Computed values

rock-salt titanium nitride (Fm-3m, No. 225) | DFT (r2SCAN) | incompressibility: 300 GPa; vs observed: bulk modulus 318 GPa (rock-salt)
La2 Mg1 O6 Ti1 (R-3, No. 148) | SevenNet-l3i5 (machine-learned potential) | average volume per atom: 12.4 Å^3/atom; vs observed: La2 Mg1 O6 Ti1 (P21/c): volume 12.10 Å³/atom (diffraction)
Ni2 Sc2 Sn1 (P4/mbm, No. 127) | DFT-PBE | DOS near E_F (about ±0.2 eV): 0.669 states/eV per atom
tetragonal calcium titanate (I4/mcm, No. 140), +2.25% uniaxial strain along [100] | DFT-PBE | unit cell dimension c: 7.788 angstrom | mass per unit volume: 3.895 g cm⁻³ | average nearest-neighbor distance: 2.057 angstrom | distance from titanium to the closest atom in its first coordination shell: 1.947 angstrom | longest Ti–neighbour distance in the first coordination sphere: 1.987 angstrom | average transverse strain: -0.518 %; vs observed: unstrained CaTiO3 (orthorhombic, Pnma): density 4.1 g/cm³; unstrained CaTiO3 (tetragonal I4/mcm): a = 5.498, c = 7.783 Å (high-temperature phase, above 1498 K transition)
Cu2 In1 O4 Sc1 (P-3m1, No. 164) | DFT-PBEsol | calculated E_g: 0.76 eV
ZrPCl (P3m1), +1.2% biaxial strain in the (0001) plane | hybrid DFT (HSE06) | calculated smallest direct gap: 2.670 eV
Al2O3 (R3m) | PBE+D4 | direction-averaged hole mass m_h (harmonic mean): 0.778 m_0
Ni2CuIn3 (Cmmm) | PET-OMat-S (machine-learned potential) (remark: without LO-TO splitting) | ω_max(Γ): 232 cm^-1
CdZnS2 (Pm), +1.5% biaxial strain in the (001) plane, other dimensions held | HSE06@PBE | calculated smallest direct gap: 2.342 eV
PdPt2Te3 (Cmc21), +2% biaxial strain in the (001) plane, other dimensions held | DFT-PBE | DOS near E_F (about ±0.4 eV): 0.591 states/eV per atom | mean in-plane normal stress in the tension-positive convention: 4.368 GPa
Au3InSn4 (P-3m1) | PET-MAD-S 1.6 (machine-learned potential) | lowest zone-center optical phonon frequency (negative if imaginary): 14.51 cm^-1
rock-salt scandium phosphide (Fm-3m, No. 225) | SevenNet-0 (machine-learned potential) | shear modulus (VRH average): 47.42 GPa | polycrystalline Young's modulus (Hill): 121.4 GPa | elastic modulus C11: 211.1 GPa | elastic modulus C12: 32.30 GPa | elastic modulus C44: 30.14 GPa | Poisson's ratio (Voigt–Reuss–Hill average): 0.280
Ge1 Sc2 Se2 Te2 (Imm2, No. 44), at 1 GPa | MACE-MPA-0 (machine-learned potential) | average volume per atom: 26.2 Å^3/atom
rubidium hexafluoroantimonate (R-3, No. 148), -2.4% biaxial strain in the (10-10) plane | PBE0@PBE | calculated smallest direct gap: 8.332 eV
2H-silver nickelate (P6_3/mmc, No. 194) | DFT-PBEsol | magnetic moment per atom: 0.20 μ_B/atom
Li1 S6 Ti3 (P-3m1, No. 164), +3% biaxial strain in the (0001) plane, other dimensions held | vdW-DF-cx | DOS near E_F (about ±0.2 eV): 0.441 states/eV per atom
ordered Ga0.4Al0.6As0.6Sb0.4 (R3m, No. 160), +3% biaxial strain in the (11-20) plane | DFT-PBEsol | ε_⊥ (normal to the (11-20) plane): -1.713 %
C7 Si1 (P-43m, No. 215), +2% biaxial strain in the (001) plane | PET-MAD-S 1.6 (machine-learned potential) | average volume per atom: 7.1 Å^3/atom
HfZr5Ti4Si6 (Amm2) | DFT-PBE | ΔE_f: -0.85 eV/atom
moissanite-6H (silicon carbide), +1% uniaxial strain along [11-20] | DFT-PBE | average transverse strain: -0.143 %
Se3 Sn1 Sr1 (P6_3/mmc, No. 194) | rSCAN (remark: doubtful: it includes the strain energy of another functional's geometry) | ΔE_f: -0.93 eV/atom
Ag6 Mn2 O7 (P2/c, No. 13) | PBE+U | average volume per atom: 15.0 Å^3/atom
Co2 Mn1 (P-3m1, No. 164), at 7.5 GPa | DFT (r2SCAN) | average volume per atom: 9.8 Å^3/atom
magnesium oxide (Fm-3m, No. 225), +3% biaxial strain in the (111) plane, other dimensions held | DFT (r2SCAN) (remark: without LO-TO splitting) | ω_max(Γ): 343 cm^-1; vs observed: unstrained MgO (rocksalt, Fm-3m): highest zone-centre phonon 396 cm⁻¹ (single crystal, 300 K, infrared spectroscopic ellipsometry)